First-principles data

| Crystal | Space group | System | expt. | Functional | Remark | Result |
|---|---|---|---|---|---|---|
| BaVCl6 | #148 | - | - | r2SCAN | - | maximum atom-resolved spin moment 1.026 μ_B |
| CuFeBr2I2 | #1 | +2% (010) biaxial strain | - | r2SCAN | - | maximum atom-resolved spin moment 3.732 μ_B; E_strained − E_unstrained 1.725 meV/atom; mean in-plane stress σ_∥ (positive = tensile) 0.395 GPa |
| C16H28CuN2O2 | #15 | - | - | CAM-B3LYP | - | maximum atom-resolved spin moment 0.704 μ_B |
| Cs4CrSe4 | I-42m | on the lattice of Cs4CrTe4 | - | HSE06 | - | maximum atom-resolved spin moment 2.464 μ_B |
| AmOBr | #129 | - | - | MS-B86bl | - | maximum atom-resolved spin moment 6.074 μ_B |
| C32H22CuN8O4S4 | P1 | at 4 GPa | - | rVV10 | - | maximum atom-resolved spin moment 0.320 μ_B |
| Au4CoSn2S7 | C2 | - | - | WC | not the ground state | maximum atom-resolved spin moment 2.222 μ_B |
| Pb2FeTaO6 | P4/mmm | - | Pb2FeTaO6 (alloy, R3m): ordered moment 3.08 μB (for Fe, 10 K, neutron powder diffraction) | HSE06 | not the ground state | maximum atom-resolved spin moment 4.259 μ_B |
| GdCuSTe | #166 | - | - | PBEsol+SOC | - | maximum atom-resolved spin moment 6.703 μ_B; maximum absolute site-resolved orbital moment m_orb 0.066 μ_B |
| CaBi3Fe3TiO12 | R3 | - | - | BEEF-vdW | - | maximum atom-resolved spin moment 3.977 μ_B |
| FeBr3 | R-3 | at 0.5 GPa | FeBr3 (R-3) at ambient pressure: ordered moment 4.9 μB (single crystal, for Fe, 4.8 K, single-crystal neutron diffraction) | mBEEF | - | maximum atom-resolved spin moment 3.901 μ_B |
| CsVCl3 | P63/mmc | +1.5% biaxial strain in the (0001) plane | unstrained CsVCl3 (CsNiCl3 type, P63/mmc): ordered moment 1.9 μB (single crystal, for V, extrapolated to 0 K) | vdW-DF2 | doubtful: the run may have ended in a false, metastable or unconverged electronic or spin state | maximum atom-resolved spin moment 2.110 μ_B |
| BaFeS2O8 | #164 | uniaxial [0001] strain of +1.5% | - | r²SCAN0 | - | maximum atom-resolved spin moment 3.679 μ_B |
| MnC4N6 | P42/mnm | - | MnC4N6 (Pnnm): ordered moment 4.61 μB (for Mn, neutron powder diffraction) | LDA | not the ground state | maximum atom-resolved spin moment 4.230 μ_B |
| MnTiVSe4 | #8 | uudd state | - | r2SCAN | - | maximum atom-resolved spin moment 4.305 μ_B |
| PbOsF6 | #166 | - | - | PBEsol | - | maximum atom-resolved spin moment 1.135 μ_B |